When B1 gallium mononitride (+0.75% (110) biaxial strain) is calculated with GFN1-xTB (tight binding), the volume is 11.1 Å³/atom. When unstrained GaN (P63mc) is measured, the volume is 11.52 Å³/atom (diffraction).

We ran DFT (PBEsol) on Mn2FeGe (P4/mmm, No. 123) and found that its net moment is 1.45 μB/atom.

We ran vdW-DF2 on B5Al3PSb7 (Pmm2, No. 25) (uniaxially strained by -1.6% along [100]) and found that its density of states within about 0.4 eV of the Fermi level is 0.083 states/eV per atom.

When AsTaO4 (Cmc2_1, No. 36) is calculated with HSE06 hybrid DFT, the computed band gap is 4.06 eV.

We ran PET-OMat-S (machine-learned potential) on MoNb5Co4Ni2 (Imm2) (remark: without LO-TO splitting) and found that its top optical phonon is 266 cm-1.

We ran DFT (PBEsol) on HfTiFe4 (P-3m1, No. 164) and found that its volume is 12.8 Å³/atom.

We ran MS0 on Hg3STe2 (C2) (C2 order with 48% unlike pairs) and found that its hole mass (harmonic mean over directions) is 0.647 m_e.

When WCo3 (P-6m2) is calculated with r2SCAN meta-GGA (remark: doubtful), the orbital moment of the most magnetic element is 0.114 μB.